At the r2SCAN+rVV10 level, Ir1 O6 Sr4 (R-3c, rhombohedral) shows a density of 6.59 g/cm³, an energy above competing phases of -25 meV/atom and a cohesive energy of 5.51 eV/atom.

At the r2SCAN+rVV10 level, Be2 In1 Li1 Te4 (I-4, tetragonal) shows a shear modulus of 24 GPa and a Young's modulus of 60 GPa.

According to r²SCAN, vasilite (Pd16S7) has a volume of 16.0 Å³ per atom. Experiment gives it a volume of 15.48 Å³/atom (diffraction).

At the r²SCAN level, Ca3 H1 Pb6 Sb6 (Cm, monoclinic) (no spin) shows a volume of 31.8 Å³ per atom.

At the B3LYP level, B16 O48 Rh15 Tl1 (R-3, rhombohedral) shows a volume of 9.4 Å³ per atom.

At the r²SCAN level, Sc2AuAl3 (R-3m) (no spin) shows a density of 5.69 g/cm³, a cohesive energy of 4.37 eV/atom and a states at Fermi level of 0.781 per eV per atom.

According to r²SCAN, PdCr2O6 (P42/mnm) has a volume of 9.8 Å³ per atom.

At the r2SCAN+rVV10 level, ordered Hf0.3125Ti0.6875O2 (I-4m2, tetragonal) shows a bulk modulus of 198 GPa.

At the r²SCAN level, Pb4TiO6 (Cc) shows a net magnetic moment of 0.00 μB per atom.

According to r²SCAN, Be2 Zr1 (P6/mmm, hexagonal) has a bulk modulus of 123 GPa.

According to r2SCAN+rVV10, Hg1 O14 Sr1 Ta3 Tl3 (R-3m, rhombohedral) has a density of 9.48 g/cm³ and a cohesive energy of 5.58 eV/atom.

According to r²SCAN, Ge1 Mn1 Rh1 (Pnma, orthorhombic) has a computed band gap of 0.00 eV.